Calculated properties

SnO<sub>2</sub> in P4<sub>2</sub>/nmc; GW (G₀W₀@PBE); computed minimum direct band gap 2.097 eV [lab value: SnO2 (P42/mnm): band gap = 3.6 eV (300 K, optical)]
LuScTa<sub>2</sub>O<sub>8</sub> in P2; r2SCAN0; computed minimum direct band gap 6.934 eV
Mn2AlGa2 in Cmmm; DFT (PBE); calculated density 6.412 g/cc; mean nearest-neighbour (NN) spacing 2.596 Å; unit-cell edge length a 3.800 Å; unit-cell edge length c 2.743 Å; ⟨d<sub>NN</sub>⟩ (Ga site, 2-fold coordination) 2.534 Å
ordered Hf<sub>0.75</sub>Zr<sub>0.25</sub>O<sub>2</sub> in P-42m, -0.75% biaxial strain in the (001) plane; DFT (PBE); electron band mass 0.94 m₀
FePt<sub>2</sub>Ni in P4/mmm, at 1.5 GPa; r2SCAN meta-GGA; electronic DOS in a window of about ±0.2 eV centered on the Fermi energy 0.574 states/eV per atom; Fermi-surface average of v<sub>F</sub> 4.338 10⁵ m/s; spin polarization ratio near the Fermi energy -53.57 %; largest local spin magnetic moment μ<sub>spin</sub> 3.455 μB
CaPd2P2 in I4/mmm, on the lattice of CaPd2As2; DFT (PBE); electronic DOS in a window of about ±0.2 eV centered on the Fermi energy 0.451 states/eV per atom; direction-averaged Drude plasma frequency 4.501 eV; free-carrier plasma energy in the ab plane 3.880 eV; intraband plasma energy for polarisation parallel to the c axis 5.538 eV; direction-averaged ρλ 14.26 10⁻¹⁶ Ω m²; product of resistivity and electron mean free path in the ab plane 18.23 10⁻¹⁶ Ω m²
ordered Hf<sub>0.5</sub>Zr<sub>0.5</sub>O<sub>2</sub> in Pmmn, +2.4% biaxial strain in the (001) plane; DFT (PBE); electron band mass 0.90 m₀
InGaScN3 in I4mm; SevenNet-0 (machine-learned potential) (remark: without LO-TO splitting); highest-frequency Γ mode without LO–TO splitting 548 cm^-1
ordered Ta<sub>0.5</sub>Nb<sub>0.5</sub> in Cmmm; DFT (PBEsol); electronic DOS in a window of about ±0.2 eV centered on the Fermi energy 1.383 states/eV per atom; Fermi-surface average of v<sub>F</sub> 5.442 10⁵ m/s; polycrystalline shear modulus in the Voigt-Reuss-Hill approximation 52.81 GPa; VRH-averaged elastic modulus E 145.2 GPa; Poisson's ratio (Hill) 0.375; polycrystalline P-wave velocity 4.528 km s⁻¹
Cu<sub>2</sub>WS<sub>2</sub>Se<sub>2</sub>, ultrathin sheet, -1.6% biaxial strain in its plane; HSEsol (remark: doubtful: the step to a band edge, which was taken from another method's bands, may not hold here); IP 6.3 eV
Ni<sub>2</sub>Cu<sub>3</sub>Al in Pm; DFT (PBE); net magnetic moment μ 0.1 μB per atom
ZrSnSe<sub>4</sub>, ultrathin sheet, +0.8% biaxial strain in its plane; DFT (PBEsol); workfunction 5.9 eV